* YbPb in P4/mmm: DFT-PBEsol cell volume per atom 27.4 Å3/atom; vs measured: volume 28.72 Å³/atom (diffraction)
* Al2OSe2 in Imm2: hybrid DFT (HSE06) cell volume per atom 23.4 Å3/atom
* MoRh3Zn2 in No. 123, (110) surface plane, 8.0 Å film: HSEsol work function 4.85 eV
* CsCrP2S7 in C2, Sb substituting for S (site 4 of 4), 1 in 28: TASK calculated maximum gap around the Fermi energy 1.046 eV, calculated gap between the highest occupied and lowest unoccupied levels 1.046 eV
* Mg2CdZn2Se5 in I-4m2, neutral Cd-on-Zn antisite, 30-atom cell: hybrid DFT (HSE06) calculated maximum gap around the Fermi energy 2.429 eV, calculated gap between the highest occupied and lowest unoccupied levels 2.429 eV
* C54 RuAl2, substitutional Cd on the Ru site (Cd_Ru), 1 in 8: hybrid DFT (HSE06) calculated gap between the highest occupied and lowest unoccupied levels 0.000 eV
* NaY2AgSe4 in P2/m, Mg substituting for Ag, 1 in 4: DFT (r2SCAN) unit-cell parameter a 7.115 Å, length of lattice vector b 4.111 Å, unit-cell parameter c 7.098 Å, mean distance between the dopant and its 6 nearest neighbours 2.835 Å, change in average atomic volume -1.456 %
* VMnNi14 in P4/mmm, neutral B interstitial, 32-atom cell: N12 density of electronic states g(E) within roughly 0.4 eV on either side of the Fermi level 1.401 states/eV per atom, spin polarisation near the Fermi level -12.05 %, net μ_spin per cell 10.88 μB, maximum site-projected spin moment 2.883 μB
* Y2RuNi in P4/mmm, (110) surface, 11.9 Å film: DFT-PBEsol (remark: doubtful) density of electronic states g(E) within roughly 0.2 eV on either side of the Fermi level 0.731 states/eV per atom
* CaRhBi2 in P4/nmm, (100) surface, 9.0 Å film: OFR2 density of electronic states g(E) within roughly 0.2 eV on either side of the Fermi level 0.336 states/eV per atom
* ZrSn2S2Se4 in No. 156, substitutional Pb on the Sn site (Pb_Sn) (next to 3 S and 3 Se), 1 in 8: SCAN0 (remark: doubtful) calculated maximum gap around the Fermi energy 1.274 eV, calculated gap between the highest occupied and lowest unoccupied levels 1.274 eV
* KNaCu2Te2 in No. 164, (11-20) surface plane, 11.0 Å film: PBEsol+D3(BJ) EA 2.91 eV
* Mg3MnO4 in Pmmm, N substituting for O (site 1 of 3), 1 in 16: DFT (r2SCAN) substitution energy 5.02 eV
* YNi2In in No. 194, (10-10) surface plane, 7.5 Å film: DFT (r2SCAN) average nearest-neighbor distance 2.527 Å, geometric slab thickness excluding atomic radii 5.732 Å, minimum interatomic distance 2.308 Å
* Cr2Pd9Sb in P4/mmm, neutral Sb-on-Pd antisite (site 1 of 4), 24-atom cell, from the pure elements: DFT (r2SCAN) formation enthalpy 2.31 eV
* MnAlB in No. 12, (010) surface plane, 7.3 Å film: DFT (r2SCAN) average nearest-neighbor distance 1.978 Å, geometric slab thickness excluding atomic radii 6.232 Å, minimum interatomic distance 1.588 Å
* Ge7Si4C3 in No. 160, neutral Si vacancy defect (Vac_Si) (site 4 of 4), 42-atom cell, from the pure elements: hybrid DFT (HSE06) (remark: doubtful: it includes the strain energy of another functional's geometry) formation enthalpy 2.84 eV
* CsKUBr6 in No. 216: MACE-MPA-0 (machine-learned potential) cell volume per atom 40.6 Å3/atom
* Cd3Zn2Se2Te3 in No. 44, (100) surface plane, 8.7 Å film: MS-B86bl EA 3.68 eV
* hexagonal Laves phase Be2Re, (10-10) surface plane, 3.8 Å film: hybrid DFT (HSE06) density of electronic states g(E) within roughly 0.2 eV on either side of the Fermi level 0.271 states/eV per atom
* Pt4Cu2Al9 in P3m1, neutral Pt vacancy (site 1 of 4), 45-atom cell, from the pure elements: r²SCAN+D3(BJ)-ATM+SOC (remark: doubtful: it includes the strain energy of another functional's geometry) formation enthalpy 3.54 eV
* TaVW4Mo2 in P-4m2, neutral W vacancy (site 3 of 3), 32-atom cell, from the pure elements: PET-MAD-S 1.6 (machine-learned potential) formation enthalpy 3.16 eV
* BaZnOS in No. 156, (11-20) surface plane, 4.0 Å film: DFT-PBEsol VBM depth below vacuum 4.27 eV
* Ni4Zn, (110) surface slab, about 12 Å thick ({210} on the underlying cubic axes): DFT-PBEsol magnetic moment per atom 0.32 μB/atom
* HfNbAg, (100) surface slab, about 8 Å thick, with Li for the outermost Ag: DFT (r2SCAN) density of electronic states g(E) within roughly 0.2 eV on either side of the Fermi level 0.774 states/eV per atom
* AlTiTaO6 in No. 102, (100) surface plane, 9.2 Å film: AM05 (remark: doubtful: it includes the strain energy of another functional's geometry) surface energy γ 1.12 J m-2
* Zr3Nb3Sn2Pb in No. 189: hybrid DFT (HSE06) cell volume per atom 21.2 Å3/atom
* Ba4Ru4As3PF4 in No. 107: DFT-PBEsol cell volume per atom 19.9 Å3/atom
* HgGaTeI in P3m1, sheet, 2 layers: HSE06+D3 (remark: doubtful) EA 3.63 eV
* MgZr6N in No. 2, substitutional Hf on the Zr site (Hf_Zr) (14-fold site), 1 in 18: hybrid DFT (HSE06) substitution energy 0.10 eV
* Zr4Ti7VMo4 in I4/mmm, middle pair: DFT-PBEsol density of electronic states g(E) within roughly 0.4 eV on either side of the Fermi level 1.396 states/eV per atom, pairwise interaction energy ΔE_int (positive = repulsive) 0.006 eV
* Sr2La2MgIn3 in No. 160: DFT-PBEsol density of electronic states g(E) within roughly 0.4 eV on either side of the Fermi level 0.767 states/eV per atom, mixing energy relative to La4MgIn3 and Sr4MgIn3 in the R-3m structure 24.33 meV atom⁻¹